Relaxed structures from a DFT study of Ba on Mo's site in MoS2 (P63/mmc)

They can include metastable forms and reference structures, such as a clean host or a free molecule. Learned potentials proposed many of the starting structures, and made any amorphous part.

A periodic cell (BaMo37S76, charge +1, atomic moments summing to 0.9 μB), relaxed in r2SCAN+rVV10 with forces of up to 0.16 eV/Å left:
114
Lattice="-11.1062 -8.2442 0 1.5866 -13.7404 0 -3.1732 -5.4962 12.4361" pbc="T T T"
S -9.52 -17.482 1.293
S -0.671 -13.225 1.301
S -8.839 -7.735 1.297
S -6.404 -18.355 1.599
S -1.758 -15.729 1.628
S -7.88 -15.344 1.643
S -3.369 -12.894 1.633
S -7.768 -10.225 1.632
S -11.113 -10.053 1.58
S -1.533 -10.088 1.59
S -6.139 -7.398 1.63
S -0.051 -7.087 1.628
S -4.821 -15.615 1.657
S -6.339 -12.818 1.687
S -9.52 -12.749 1.658
S -4.691 -10.109 1.655
S -3.124 -7.322 1.668
S -4.789 -4.629 1.661
S -1.624 -4.542 1.664
Ba -9.511 -20.118 1.932
Mo -6.193 -20.268 3.112
Mo -7.939 -17.202 3.109
Mo -0.157 -14.758 3.087
Mo -1.736 -12.005 3.103
Mo -9.37 -9.262 3.085
Mo 0.004 -8.95 3.096
Mo -4.808 -17.453 3.193
Mo -3.254 -14.714 3.214
Mo -9.524 -14.544 3.218
Mo -11.125 -11.856 3.193
Mo -6.254 -9.209 3.215
Mo -3.115 -9.176 3.195
Mo -4.705 -6.436 3.237
Mo -1.595 -6.343 3.24
Mo -3.234 -3.71 3.238
Mo -6.321 -14.617 3.257
Mo -7.909 -11.931 3.255
Mo -4.785 -11.908 3.253
S -0.029 -12.844 4.444
S -7.895 -21.089 4.457
S -9.521 -18.239 4.47
S -6.455 -18.388 4.65
S -1.472 -10.124 4.646
S -11.111 -9.966 4.643
S -3.232 -18.345 4.791
S -4.792 -15.648 4.793
S -1.633 -15.599 4.757
S -11.102 -15.5 4.765
S -7.944 -15.509 4.768
S -3.199 -12.863 4.766
S -6.339 -12.815 4.835
S -9.561 -12.749 4.795
S -7.891 -10.077 4.766
S -4.676 -10.072 4.793
S -6.294 -7.365 4.762
S -3.128 -7.359 4.788
S -1.589 -4.521 4.793
S -11.11 -22.895 7.798
S -6.347 -20.153 7.797
S -9.517 -20.149 7.794
S -11.102 -17.403 7.798
S -7.934 -17.401 7.799
S -4.759 -17.408 7.807
S -1.585 -17.403 7.825
S -12.688 -14.651 7.806
S -9.516 -14.655 7.807
S -6.349 -14.653 7.805
S -3.168 -14.652 7.806
S -11.106 -11.91 7.806
S -7.932 -11.908 7.807
S -4.759 -11.905 7.807
S -1.584 -11.907 7.798
S -9.514 -9.155 7.795
S -6.346 -9.159 7.804
S -3.17 -9.162 7.802
S -4.761 -6.408 7.806
Mo -9.514 -23.811 9.346
Mo -11.102 -21.062 9.353
Mo -7.932 -21.067 9.354
Mo -12.69 -18.319 9.355
Mo -9.518 -18.319 9.355
Mo -6.351 -18.321 9.356
Mo -3.179 -18.323 9.37
Mo -11.102 -15.574 9.359
Mo -7.932 -15.572 9.361
Mo -4.763 -15.569 9.352
Mo -1.584 -15.562 9.368
Mo -12.685 -12.826 9.371
Mo -9.516 -12.824 9.361
Mo -6.345 -12.822 9.362
Mo -3.171 -12.817 9.359
Mo -7.933 -10.075 9.358
Mo -4.759 -10.073 9.359
Mo -6.35 -7.328 9.357
Mo -3.172 -7.331 9.352
S -11.087 -22.89 10.903
S -7.933 -22.897 10.912
S -6.349 -20.152 10.914
S -12.687 -20.149 10.914
S -9.515 -20.149 10.91
S -11.103 -17.408 10.912
S -7.935 -17.404 10.913
S -4.773 -17.395 10.907
S -1.585 -17.401 10.93
S -12.693 -14.672 10.908
S -9.518 -14.657 10.918
S -6.345 -14.655 10.917
S -3.185 -14.648 10.907
S -11.092 -11.894 10.907
S -7.93 -11.906 10.917
S -4.759 -11.903 10.916
S -6.348 -9.161 10.913
S -3.17 -9.161 10.913
S -4.758 -6.428 10.907

A periodic cell (BaMo37S76, charge -4), relaxed in r2SCAN+rVV10:
114
Lattice="-11.1062 -8.2442 0 1.5866 -13.7404 0 -3.1732 -5.4962 12.4361" pbc="T T T"
S -9.533 -17.978 1.473
S -1.7 -15.652 1.535
S -4.827 -15.625 1.535
S -7.946 -15.463 1.533
S -0.305 -13.005 1.474
S -3.279 -12.888 1.53
S -9.545 -12.755 1.533
S -6.356 -12.829 1.519
S -7.843 -10.136 1.532
S -4.698 -10.105 1.535
S -9.221 -7.506 1.47
S -6.237 -7.387 1.534
S -3.124 -7.346 1.539
S -0.021 -7.205 1.532
S -4.81 -4.629 1.539
S -1.614 -4.528 1.54
S -6.415 -18.368 1.602
S -1.531 -10.113 1.601
S -11.12 -10.008 1.602
Mo -6.182 -20.242 3.121
Mo -4.81 -17.448 3.104
Mo -7.932 -17.229 3.119
Mo -0.166 -14.766 3.12
Mo -3.267 -14.718 3.1
Mo -9.537 -14.556 3.1
Mo -6.366 -14.621 3.095
Mo -1.758 -11.996 3.119
Mo -11.13 -11.859 3.105
Mo -7.906 -11.925 3.095
Mo -4.798 -11.941 3.095
Mo -9.376 -9.266 3.121
Mo -6.263 -9.21 3.101
Mo -3.129 -9.18 3.104
Mo -0.023 -8.973 3.119
Mo -4.705 -6.459 3.099
Mo -1.591 -6.342 3.098
Mo -3.251 -3.703 3.098
Ba -9.523 -20.157 3.262
S -6.404 -18.36 4.628
S -1.541 -10.107 4.627
S -11.12 -10.021 4.629
S -3.219 -18.372 4.66
S -1.718 -15.67 4.673
S -4.83 -15.62 4.663
S -11.134 -15.425 4.675
S -7.937 -15.438 4.672
S -3.305 -12.893 4.675
S -9.539 -12.756 4.665
S -6.356 -12.829 4.668
S -7.825 -10.158 4.675
S -4.701 -10.111 4.663
S -6.212 -7.394 4.675
S -3.124 -7.342 4.66
S -1.619 -4.531 4.659
S -7.531 -21.306 4.842
S -9.532 -17.857 4.838
S -0.41 -13.064 4.837
S -11.104 -22.909 7.772
S -9.517 -20.152 7.751
S -6.336 -20.144 7.769
S -11.111 -17.4 7.768
S -7.921 -17.403 7.766
S -4.75 -17.405 7.776
S -1.583 -17.406 7.786
S -9.518 -14.654 7.769
S -6.339 -14.656 7.773
S -3.166 -14.659 7.775
S -12.691 -14.65 7.778
S -11.107 -11.91 7.775
S -7.931 -11.91 7.773
S -4.756 -11.907 7.773
S -1.588 -11.905 7.767
S -9.519 -9.167 7.766
S -6.343 -9.157 7.769
S -3.17 -9.157 7.769
S -4.754 -6.407 7.778
Mo -9.515 -23.818 9.331
Mo -11.102 -21.068 9.318
Mo -7.929 -21.069 9.315
Mo -12.692 -18.321 9.329
Mo -9.517 -18.321 9.314
Mo -6.339 -18.317 9.334
Mo -3.17 -18.321 9.343
Mo -11.103 -15.572 9.329
Mo -7.93 -15.571 9.325
Mo -4.756 -15.572 9.331
Mo -1.583 -15.572 9.34
Mo -12.689 -12.824 9.343
Mo -9.517 -12.825 9.332
Mo -6.342 -12.825 9.329
Mo -3.169 -12.824 9.329
Mo -7.931 -10.075 9.326
Mo -4.756 -10.075 9.328
Mo -6.342 -7.327 9.33
Mo -3.17 -7.329 9.331
S -11.098 -22.893 10.888
S -7.929 -22.895 10.884
S -12.685 -20.154 10.884
S -9.514 -20.151 10.871
S -6.347 -20.154 10.883
S -11.1 -17.408 10.88
S -7.935 -17.404 10.879
S -4.758 -17.4 10.895
S -1.582 -17.403 10.905
S -12.689 -14.661 10.893
S -9.515 -14.658 10.887
S -6.344 -14.656 10.889
S -3.171 -14.652 10.892
S -11.099 -11.905 10.894
S -7.927 -11.906 10.885
S -4.756 -11.907 10.885
S -6.345 -9.161 10.884
S -3.17 -9.16 10.889
S -4.757 -6.417 10.894

A periodic cell (BaMo37S76, charge -3, atomic moments summing to 0.7 μB), relaxed in r2SCAN+rVV10:
114
Lattice="-11.1062 -8.2442 0 1.5866 -13.7404 0 -3.1732 -5.4962 12.4361" pbc="T T T"
S -9.523 -17.915 1.46
S -1.707 -15.661 1.535
S -4.82 -15.626 1.537
S -7.929 -15.436 1.534
S -0.345 -13.027 1.46
S -3.29 -12.888 1.534
S -6.346 -12.825 1.523
S -9.537 -12.746 1.537
S -7.821 -10.148 1.534
S -4.686 -10.103 1.537
S -9.169 -7.528 1.461
S -6.208 -7.389 1.535
S -3.112 -7.34 1.543
S -0.019 -7.18 1.535
S -4.804 -4.628 1.543
S -1.609 -4.52 1.542
S -6.41 -18.363 1.594
S -1.524 -10.107 1.593
S -11.115 -10.004 1.594
Mo -6.168 -20.25 3.111
Mo -4.805 -17.448 3.105
Mo -7.929 -17.21 3.11
Mo -0.169 -14.762 3.11
Mo -3.267 -14.719 3.103
Mo -6.349 -14.613 3.101
Mo -9.527 -14.544 3.103
Mo -1.754 -11.996 3.11
Mo -7.894 -11.927 3.101
Mo -4.795 -11.933 3.101
Mo -11.124 -11.849 3.104
Mo -9.36 -9.263 3.11
Mo -6.246 -9.211 3.103
Mo -3.117 -9.178 3.105
Mo -0.01 -8.961 3.11
Mo -4.691 -6.456 3.102
Mo -1.584 -6.329 3.102
Mo -3.247 -3.701 3.102
Ba -9.517 -20.152 3.164
S -6.405 -18.361 4.623
S -1.528 -10.105 4.624
S -11.115 -10.01 4.624
S -3.215 -18.369 4.663
S -1.714 -15.669 4.673
S -4.822 -15.624 4.668
S -11.128 -15.414 4.673
S -7.926 -15.426 4.674
S -3.3 -12.89 4.674
S -6.346 -12.824 4.678
S -9.535 -12.746 4.667
S -7.814 -10.156 4.674
S -4.687 -10.105 4.668
S -6.198 -7.392 4.674
S -3.111 -7.338 4.663
S -1.611 -4.521 4.663
S -7.546 -21.29 4.784
S -9.524 -17.873 4.785
S -0.381 -13.048 4.784
S -9.519 -20.153 7.75
S -11.109 -22.91 7.77
S -6.338 -20.147 7.765
S -11.113 -17.399 7.764
S -7.925 -17.4 7.764
S -4.754 -17.406 7.773
S -1.587 -17.406 7.785
S -9.521 -14.654 7.768
S -6.343 -14.656 7.77
S -3.169 -14.659 7.773
S -12.694 -14.649 7.776
S -11.11 -11.91 7.773
S -7.934 -11.91 7.77
S -4.76 -11.907 7.77
S -1.592 -11.905 7.765
S -9.521 -9.167 7.764
S -6.345 -9.158 7.767
S -3.173 -9.157 7.767
S -4.757 -6.407 7.776
Mo -9.518 -23.817 9.327
Mo -11.106 -21.068 9.315
Mo -7.931 -21.069 9.312
Mo -12.695 -18.319 9.326
Mo -9.519 -18.319 9.311
Mo -6.344 -18.319 9.328
Mo -3.173 -18.32 9.341
Mo -11.106 -15.571 9.326
Mo -7.932 -15.571 9.324
Mo -4.759 -15.571 9.328
Mo -1.586 -15.571 9.338
Mo -12.692 -12.824 9.341
Mo -9.52 -12.824 9.329
Mo -6.345 -12.823 9.327
Mo -3.173 -12.823 9.327
Mo -7.933 -10.076 9.323
Mo -4.76 -10.074 9.325
Mo -6.346 -7.328 9.326
Mo -3.173 -7.328 9.329
S -11.1 -22.893 10.884
S -7.932 -22.896 10.879
S -12.688 -20.153 10.88
S -9.517 -20.151 10.867
S -6.35 -20.154 10.88
S -11.102 -17.408 10.876
S -7.937 -17.405 10.877
S -4.765 -17.401 10.89
S -1.586 -17.403 10.903
S -12.691 -14.662 10.89
S -9.518 -14.657 10.884
S -6.347 -14.655 10.885
S -3.176 -14.652 10.889
S -11.1 -11.904 10.89
S -7.931 -11.906 10.883
S -4.759 -11.905 10.883
S -6.348 -9.161 10.882
S -3.173 -9.161 10.886
S -4.761 -6.418 10.89

A periodic cell (BaMo17S36, charge -1, atomic moments summing to 0.8 μB), relaxed in r2SCAN+rVV10 with forces of up to 0.15 eV/Å left:
54
Lattice="9.5196 0 0 4.7598 8.2442 0 0 0 12.4361" pbc="T T T"
S 7.378 0.607 1.318
S 2.131 0.611 1.358
S 9.517 4.269 1.368
S 4.763 0.887 1.605
S 3.145 3.649 1.646
S 6.372 3.65 1.638
S 7.99 6.442 1.596
S 11.079 6.43 1.613
S 4.76 6.456 1.639
Ba 9.509 1.808 2.398
Mo 7.931 4.71 3.147
Mo 6.467 7.264 3.148
Mo 3.265 1.778 3.19
Mo 6.25 1.787 3.183
Mo 4.764 4.586 3.173
Mo 11.099 4.684 3.185
Mo 9.521 7.329 3.212
Mo 12.6 7.278 3.178
S 1.672 0.856 4.661
S 7.838 0.866 4.66
S 3.162 3.663 4.711
S 6.372 3.664 4.701
S 9.508 3.759 4.653
S 4.77 6.449 4.696
S 4.758 0.916 4.802
S 7.953 6.422 4.789
S 11.101 6.412 4.794
S 3.167 1.829 7.774
S 6.351 1.828 7.774
S 9.52 1.832 7.787
S 4.76 4.581 7.765
S 7.939 4.577 7.777
S 11.101 4.578 7.775
S 6.346 7.334 7.775
S 9.522 7.329 7.774
S 12.692 7.334 7.774
Mo 1.591 0.919 9.34
Mo 4.762 0.921 9.327
Mo 7.936 0.919 9.34
Mo 3.178 3.669 9.322
Mo 6.347 3.669 9.322
Mo 9.523 3.668 9.342
Mo 4.762 6.413 9.323
Mo 7.936 6.416 9.326
Mo 11.111 6.415 9.328
S 3.181 1.841 10.88
S 6.339 1.84 10.879
S 9.52 1.832 10.906
S 4.76 4.582 10.883
S 7.921 4.585 10.88
S 11.117 4.584 10.882
S 6.344 7.318 10.88
S 9.519 7.33 10.885
S 12.696 7.32 10.881

A periodic cell (BaMo17S36, charge +2), relaxed in HSE06 with forces of up to 0.12 eV/Å left:
54
Lattice="9.5196 0 0 4.7598 8.2442 0 0 0 12.4361" pbc="T T T"
S 7.216 0.527 1.416
S 2.282 0.57 1.417
S 9.555 4.404 1.412
S 4.763 0.877 1.635
S 3.147 3.645 1.704
S 6.364 3.633 1.71
S 7.969 6.425 1.692
S 11.075 6.44 1.651
S 4.746 6.46 1.712
Ba 9.483 1.784 1.88
Mo 4.747 4.574 3.233
Mo 7.947 4.668 3.214
Mo 11.103 4.684 3.24
Mo 6.444 7.29 3.218
Mo 12.582 7.27 3.245
Mo 3.269 1.781 3.255
Mo 6.234 1.778 3.255
Mo 9.521 7.328 3.264
S 1.576 0.919 4.574
S 7.972 0.94 4.558
S 9.519 3.654 4.577
S 6.377 3.652 4.744
S 4.761 6.447 4.742
S 4.759 0.906 4.84
S 3.135 3.647 4.755
S 7.936 6.406 4.806
S 11.095 6.415 4.83
S 3.171 1.826 7.775
S 6.352 1.825 7.774
S 9.522 1.834 7.791
S 4.761 4.582 7.765
S 7.945 4.578 7.772
S 11.098 4.58 7.772
S 6.351 7.34 7.774
S 9.52 7.33 7.78
S 12.69 7.337 7.774
Mo 1.595 0.92 9.314
Mo 4.766 0.923 9.305
Mo 7.938 0.919 9.312
Mo 3.181 3.672 9.293
Mo 6.353 3.67 9.291
Mo 9.526 3.675 9.314
Mo 4.766 6.419 9.293
Mo 7.938 6.417 9.301
Mo 11.112 6.417 9.302
S 3.182 1.843 10.834
S 6.343 1.843 10.833
S 4.763 4.582 10.828
S 7.922 4.585 10.833
S 11.119 4.586 10.833
S 6.344 7.319 10.834
S 9.519 7.326 10.838
S 12.698 7.321 10.833
S 9.521 1.833 10.851

A periodic cell (BaMo17S36, charge +1, net moment 1 μB), relaxed in HSE06:
54
Lattice="9.5196 0 0 4.7598 8.2442 0 0 0 12.4361" pbc="T T T"
S 2.247 0.567 1.399
S 7.274 0.55 1.386
S 9.536 4.405 1.389
S 4.766 0.884 1.635
S 11.08 6.44 1.644
S 3.119 3.63 1.69
S 6.364 3.636 1.683
S 4.746 6.424 1.679
S 7.971 6.441 1.657
Ba 9.505 1.818 1.994
Mo 3.263 1.76 3.24
Mo 6.251 1.773 3.225
Mo 4.74 4.556 3.209
Mo 7.936 4.687 3.175
Mo 11.086 4.694 3.224
Mo 6.431 7.266 3.17
Mo 9.522 7.331 3.243
Mo 12.601 7.269 3.208
S 7.962 0.934 4.55
S 1.601 0.898 4.575
S 9.512 3.708 4.586
S 3.126 3.642 4.735
S 6.378 3.657 4.713
S 4.764 6.426 4.711
S 4.771 0.905 4.817
S 7.931 6.414 4.784
S 11.106 6.43 4.808
S 3.169 1.827 7.788
S 6.353 1.826 7.787
S 9.522 1.834 7.806
S 4.761 4.581 7.778
S 7.943 4.578 7.788
S 11.098 4.579 7.787
S 6.349 7.339 7.789
S 9.521 7.331 7.79
S 12.692 7.338 7.788
Mo 1.594 0.92 9.334
Mo 4.766 0.922 9.32
Mo 7.937 0.92 9.332
Mo 3.18 3.669 9.311
Mo 6.35 3.669 9.311
Mo 9.525 3.672 9.334
Mo 4.765 6.416 9.312
Mo 7.938 6.417 9.318
Mo 11.112 6.417 9.319
S 4.762 4.58 10.848
S 11.12 4.585 10.85
S 3.183 1.842 10.851
S 6.341 1.841 10.851
S 9.52 1.833 10.874
S 7.921 4.585 10.851
S 6.344 7.317 10.852
S 9.52 7.327 10.854
S 12.698 7.319 10.851

A periodic cell (BaMo17S36), relaxed in HSE06:
54
Lattice="9.5196 0 0 4.7598 8.2442 0 0 0 12.4361" pbc="T T T"
S 2.189 0.564 1.37
S 7.357 0.591 1.358
S 9.514 4.361 1.367
S 4.766 0.881 1.599
S 6.353 3.647 1.645
S 4.745 6.415 1.646
S 7.992 6.447 1.609
S 11.078 6.441 1.613
S 3.086 3.614 1.666
Ba 9.541 1.844 2.224
Mo 7.918 4.706 3.121
Mo 6.446 7.246 3.118
Mo 3.29 1.741 3.203
Mo 6.24 1.775 3.175
Mo 4.73 4.553 3.171
Mo 11.083 4.718 3.193
Mo 9.527 7.335 3.209
Mo 12.594 7.266 3.168
S 1.669 0.857 4.584
S 7.891 0.893 4.569
S 9.51 3.764 4.594
S 3.122 3.637 4.694
S 6.372 3.662 4.661
S 4.767 6.425 4.66
S 4.782 0.899 4.798
S 7.941 6.415 4.75
S 11.104 6.435 4.785
S 3.168 1.827 7.778
S 6.352 1.827 7.778
S 9.52 1.832 7.794
S 4.76 4.58 7.769
S 7.939 4.576 7.779
S 11.099 4.577 7.778
S 6.347 7.335 7.78
S 9.522 7.33 7.778
S 12.692 7.335 7.778
Mo 1.592 0.919 9.325
Mo 4.765 0.92 9.311
Mo 7.937 0.919 9.323
Mo 3.179 3.667 9.304
Mo 6.348 3.667 9.305
Mo 9.524 3.67 9.324
Mo 4.764 6.413 9.305
Mo 7.937 6.415 9.309
Mo 11.112 6.415 9.31
S 3.182 1.839 10.843
S 6.34 1.839 10.844
S 4.76 4.579 10.842
S 7.921 4.584 10.842
S 11.119 4.584 10.842
S 6.344 7.315 10.843
S 9.52 7.327 10.845
S 12.696 7.318 10.843
S 9.52 1.833 10.867

A periodic cell (BaMo17S36, charge -1, net moment 1 μB), relaxed in HSE06 with forces of up to 0.15 eV/Å left:
54
Lattice="9.5196 0 0 4.7598 8.2442 0 0 0 12.4361" pbc="T T T"
S 4.76 0.913 1.444
S 11.098 6.416 1.442
S 3.159 3.659 1.533
S 6.368 3.662 1.544
S 4.767 6.447 1.544
S 7.948 6.42 1.455
S 1.681 0.854 1.572
S 7.845 0.866 1.575
S 9.516 3.773 1.577
Mo 3.263 1.775 3.035
Mo 6.251 1.778 3.04
Mo 4.755 4.586 3.047
Mo 11.096 4.69 3.039
Mo 9.52 7.327 3.007
Mo 12.588 7.27 3.043
Mo 7.938 4.7 3.066
Mo 6.457 7.272 3.066
Ba 9.506 1.812 3.784
S 4.762 0.883 4.592
S 3.146 3.649 4.557
S 6.367 3.649 4.557
S 7.984 6.439 4.592
S 11.075 6.432 4.593
S 4.759 6.453 4.561
S 2.138 0.607 4.844
S 9.52 4.278 4.836
S 7.376 0.603 4.871
S 3.182 1.841 7.794
S 6.34 1.84 7.793
S 9.521 1.833 7.774
S 4.761 4.582 7.793
S 7.923 4.585 7.793
S 11.118 4.585 7.792
S 6.345 7.319 7.794
S 9.52 7.33 7.791
S 12.696 7.321 7.792
Mo 1.593 0.92 9.316
Mo 4.764 0.922 9.327
Mo 7.937 0.92 9.316
Mo 3.179 3.669 9.332
Mo 6.349 3.669 9.331
Mo 9.524 3.67 9.314
Mo 4.764 6.415 9.331
Mo 7.936 6.416 9.327
Mo 11.112 6.417 9.326
S 9.521 1.833 10.848
S 3.169 1.829 10.861
S 6.352 1.829 10.861
S 4.761 4.581 10.868
S 7.94 4.578 10.859
S 11.102 4.579 10.859
S 6.348 7.335 10.86
S 9.521 7.329 10.86
S 12.693 7.335 10.859

A periodic cell (BaMo17S36, charge -2, net moment 2 μB), relaxed in HSE06 with forces of up to 0.10 eV/Å left:
54
Lattice="9.5196 0 0 4.7598 8.2442 0 0 0 12.4361" pbc="T T T"
S 1.89 0.737 1.427
S 7.648 0.752 1.437
S 9.517 4.024 1.429
S 4.768 0.89 1.51
S 7.963 6.432 1.537
S 11.085 6.438 1.515
S 3.136 3.645 1.602
S 6.369 3.655 1.6
S 4.76 6.434 1.599
Mo 3.286 1.752 3.098
Mo 6.234 1.774 3.1
Mo 4.75 4.573 3.1
Mo 7.929 4.705 3.104
Mo 11.092 4.718 3.1
Mo 6.447 7.26 3.101
Mo 9.526 7.335 3.096
Mo 12.59 7.259 3.1
Ba 9.531 1.841 3.16
S 3.135 3.643 4.598
S 6.367 3.653 4.601
S 4.76 6.434 4.602
S 4.768 0.886 4.684
S 7.965 6.435 4.658
S 11.084 6.438 4.679
S 1.93 0.715 4.8
S 7.609 0.73 4.794
S 9.516 4.067 4.803
S 3.176 1.835 7.79
S 6.346 1.834 7.789
S 9.521 1.833 7.786
S 4.76 4.582 7.785
S 7.929 4.581 7.79
S 11.11 4.582 7.788
S 6.344 7.326 7.79
S 9.519 7.33 7.789
S 12.695 7.329 7.788
Mo 1.592 0.92 9.324
Mo 4.764 0.921 9.325
Mo 7.938 0.92 9.324
Mo 3.179 3.669 9.325
Mo 6.348 3.668 9.325
Mo 9.524 3.67 9.323
Mo 4.763 6.414 9.325
Mo 7.935 6.415 9.324
Mo 11.112 6.416 9.323
S 3.175 1.833 10.861
S 6.348 1.833 10.861
S 9.521 1.834 10.861
S 4.761 4.58 10.865
S 7.931 4.58 10.858
S 11.109 4.582 10.858
S 6.345 7.327 10.859
S 9.52 7.327 10.859
S 12.694 7.328 10.859

A periodic cell (BaMo17S36, charge -3, net moment 1 μB), relaxed in HSE06 with forces of up to 0.11 eV/Å left:
54
Lattice="9.5196 0 0 4.7598 8.2442 0 0 0 12.4361" pbc="T T T"
S 1.89 0.741 1.41
S 7.678 0.77 1.425
S 9.518 4.023 1.411
S 4.785 0.889 1.506
S 11.095 6.455 1.514
S 3.117 3.634 1.608
S 6.353 3.661 1.599
S 4.76 6.419 1.6
S 7.949 6.427 1.558
Mo 3.29 1.729 3.1
Mo 6.244 1.787 3.1
Ba 9.542 1.846 3.148
Mo 4.736 4.565 3.101
Mo 7.921 4.674 3.102
Mo 11.073 4.731 3.1
Mo 6.416 7.27 3.104
Mo 9.534 7.341 3.098
Mo 12.608 7.262 3.103
S 3.116 3.633 4.593
S 6.354 3.66 4.601
S 4.759 6.416 4.606
S 7.953 6.427 4.641
S 4.786 0.885 4.689
S 11.093 6.453 4.684
S 1.922 0.722 4.819
S 7.646 0.75 4.803
S 9.518 4.059 4.818
S 3.177 1.834 7.788
S 6.347 1.833 7.787
S 9.522 1.834 7.784
S 4.76 4.581 7.781
S 7.928 4.58 7.788
S 11.11 4.582 7.787
S 6.343 7.327 7.788
S 9.518 7.329 7.787
S 12.695 7.331 7.784
Mo 1.591 0.92 9.324
Mo 4.764 0.92 9.325
Mo 7.939 0.921 9.323
Mo 3.18 3.669 9.325
Mo 6.346 3.667 9.325
Mo 9.524 3.67 9.323
Mo 4.761 6.413 9.324
Mo 7.934 6.415 9.324
Mo 11.111 6.417 9.323
S 3.175 1.833 10.863
S 6.349 1.832 10.864
S 9.522 1.834 10.863
S 4.761 4.58 10.868
S 7.93 4.58 10.859
S 11.109 4.582 10.86
S 6.343 7.327 10.86
S 9.519 7.327 10.861
S 12.694 7.33 10.861

A periodic cell (BaMo17S36, charge -4), relaxed in HSE06 with forces of up to 0.10 eV/Å left:
54
Lattice="9.5196 0 0 4.7598 8.2442 0 0 0 12.4361" pbc="T T T"
S 7.675 0.771 1.441
S 1.812 0.774 1.455
S 4.745 0.891 1.52
S 9.505 3.932 1.453
S 7.928 6.414 1.549
S 11.076 6.418 1.526
S 3.145 3.65 1.605
S 6.345 3.651 1.595
S 4.748 6.426 1.602
Mo 3.246 1.764 3.105
Mo 6.228 1.778 3.099
Mo 4.748 4.576 3.103
Mo 7.916 4.664 3.104
Mo 11.08 4.676 3.102
Mo 6.409 7.27 3.112
Mo 9.505 7.322 3.093
Mo 12.587 7.253 3.108
Ba 9.485 1.808 3.257
S 6.346 3.648 4.604
S 3.146 3.65 4.601
S 4.745 6.42 4.612
S 7.939 6.415 4.646
S 4.75 0.882 4.667
S 11.068 6.419 4.663
S 1.921 0.714 4.85
S 9.51 4.056 4.842
S 7.563 0.702 4.859
S 3.178 1.835 7.79
S 6.347 1.835 7.79
S 9.523 1.834 7.783
S 4.763 4.583 7.784
S 7.928 4.581 7.79
S 11.113 4.583 7.789
S 6.342 7.327 7.79
S 9.52 7.331 7.788
S 12.697 7.332 7.786
Mo 1.59 0.919 9.326
Mo 4.765 0.92 9.33
Mo 7.941 0.921 9.327
Mo 3.182 3.67 9.331
Mo 6.347 3.667 9.33
Mo 9.524 3.669 9.326
Mo 4.762 6.414 9.331
Mo 7.933 6.417 9.328
Mo 11.113 6.418 9.326
S 3.175 1.832 10.87
S 6.352 1.831 10.871
S 9.523 1.834 10.869
S 4.764 4.582 10.877
S 7.932 4.581 10.865
S 11.108 4.583 10.866
S 6.345 7.329 10.868
S 9.521 7.328 10.868
S 12.694 7.331 10.867

A periodic cell (BaMo17S36), relaxed in HSE06:
54
Lattice="9.5196 0 0 4.7598 8.2442 0 0 0 12.4361" pbc="T T T"
S 7.272 0.537 1.328
S 2.183 0.606 1.376
S 9.544 4.334 1.376
S 4.757 0.882 1.623
S 3.18 3.667 1.645
S 7.968 6.436 1.63
S 11.072 6.428 1.625
S 6.39 3.631 1.662
S 4.759 6.459 1.66
Ba 9.454 1.789 2.151
Mo 3.252 1.802 3.176
Mo 6.244 1.761 3.193
Mo 4.772 4.581 3.175
Mo 7.956 4.692 3.161
Mo 11.119 4.662 3.171
Mo 6.45 7.285 3.159
Mo 9.51 7.322 3.212
Mo 12.586 7.266 3.181
S 1.601 0.898 4.565
S 7.884 0.885 4.58
S 9.514 3.698 4.565
S 3.173 3.666 4.694
S 6.385 3.65 4.685
S 4.768 6.444 4.683
S 4.735 0.91 4.77
S 7.939 6.417 4.763
S 11.094 6.396 4.768
S 3.169 1.828 7.778
S 6.353 1.827 7.776
S 9.522 1.833 7.794
S 4.763 4.581 7.767
S 7.944 4.578 7.777
S 11.101 4.577 7.777
S 6.35 7.338 7.778
S 9.522 7.33 7.777
S 12.693 7.336 7.776
Mo 1.594 0.92 9.325
Mo 4.766 0.921 9.31
Mo 7.937 0.919 9.322
Mo 3.181 3.669 9.303
Mo 6.351 3.669 9.302
Mo 9.526 3.671 9.324
Mo 4.766 6.415 9.303
Mo 7.938 6.416 9.308
Mo 11.113 6.415 9.309
S 3.185 1.841 10.843
S 6.341 1.841 10.841
S 4.764 4.581 10.84
S 7.922 4.585 10.841
S 11.121 4.585 10.842
S 6.346 7.316 10.842
S 9.521 7.327 10.845
S 12.698 7.318 10.841
S 9.521 1.833 10.866

A periodic cell (BaMo17S36, charge -1, net moment 3 μB), relaxed in HSE06:
54
Lattice="9.5196 0 0 4.7598 8.2442 0 0 0 12.4361" pbc="T T T"
S 4.76 0.907 1.444
S 11.096 6.419 1.448
S 3.155 3.657 1.534
S 6.369 3.661 1.535
S 4.764 6.439 1.538
S 7.938 6.415 1.47
S 1.665 0.872 1.573
S 7.873 0.883 1.571
S 9.52 3.761 1.576
Mo 3.263 1.775 3.04
Mo 6.248 1.772 3.033
Mo 4.755 4.579 3.045
Mo 11.099 4.684 3.046
Mo 9.521 7.33 3.008
Mo 12.588 7.276 3.037
Mo 7.943 4.674 3.056
Mo 6.437 7.29 3.053
Ba 9.501 1.813 3.802
S 4.768 0.881 4.595
S 6.371 3.643 4.553
S 3.156 3.654 4.563
S 7.967 6.433 4.574
S 11.076 6.44 4.592
S 4.755 6.451 4.552
S 2.142 0.62 4.861
S 7.375 0.6 4.865
S 9.536 4.285 4.859
S 3.182 1.841 7.793
S 6.341 1.839 7.793
S 9.521 1.833 7.775
S 4.761 4.582 7.793
S 7.923 4.584 7.792
S 11.118 4.585 7.792
S 6.343 7.319 7.793
S 9.519 7.33 7.79
S 12.697 7.322 7.792
Mo 1.593 0.92 9.316
Mo 4.764 0.921 9.326
Mo 7.937 0.92 9.316
Mo 3.18 3.67 9.332
Mo 6.349 3.669 9.331
Mo 9.525 3.67 9.314
Mo 4.764 6.415 9.332
Mo 7.936 6.416 9.326
Mo 11.112 6.417 9.325
S 9.522 1.833 10.848
S 3.17 1.829 10.861
S 6.352 1.829 10.86
S 4.761 4.581 10.869
S 7.94 4.579 10.858
S 11.102 4.58 10.859
S 6.348 7.335 10.86
S 9.52 7.328 10.858
S 12.693 7.335 10.86
